Compound	Space group	System	Method	Volume [Å³ per atom]	lab value
NaCl-type CaS	-	+2.4% (001) biaxial strain	PBEsol	23	unstrained CaS (Fm-3m): volume = 23.03 Å³/atom (diffraction)
rock-salt HfN	-	3 GPa	PBEsol	11	HfN (Fm-3m) at ambient pressure: volume = 11.53 Å³/atom (diffraction)
AgAlS2	P3m1	uniaxial strain ∥ [0001]: -0.75%	MACE-MPA-0 (machine-learned potential)	19	unstrained AgAlS2 (P3m1): volume = 18.14 Å³/atom (diffraction)
calcite (CaCO3)	-	uniaxial strain ∥ [0001]: +3%	PET-OMAD-S (machine-learned potential)	12	unstrained CaCO3 (R-3c): volume = 12.27 Å³/atom (diffraction)
hexagonal close-packed Lu	-	-	PBEsol	28	volume = 29.50 Å³/atom (diffraction)
rock-salt TiC	Fm-3m	-	PBE	10	volume = 10.13 Å³/atom (diffraction)
SiC	P-6m2	-	PET-OMAD-S (machine-learned potential)	9	SiC (24-layer polytype, R3m): volume = 10.37 Å³/atom (diffraction)
RuNbN	P4/nmm	-	r²SCAN	13	-
ZrNCl	R-3m	6 GPa	optB88-vdW	16	ZrNCl (R-3m) at ambient pressure: volume = 17.29 Å³/atom (diffraction)
IrSn2	Fm-3m	-	PET-OMAD-S (machine-learned potential)	21	volume = 21.22 Å³/atom (diffraction)
alpha-GeTe	R3m	at 2 GPa	SCAN	25	GeTe (Fm-3m) at ambient pressure: volume = 26.81 Å³/atom (diffraction)
IrCuAl	P3m1	-	AM05	13	-
fluorite-type BaF2	-	-	PET-MAD-S 1.6+D3(BJ) (machine-learned potential)	20	volume = 19.86 Å³/atom (diffraction)
Zn2STe	P-4m2	-	PBEsol	23	-
NaCl-type RbH	-	-	PBE	28	volume = 27.50 Å³/atom (diffraction)
Al3NP2	P3m1	-0.8% (11-20) biaxial strain	r²SCAN	17	-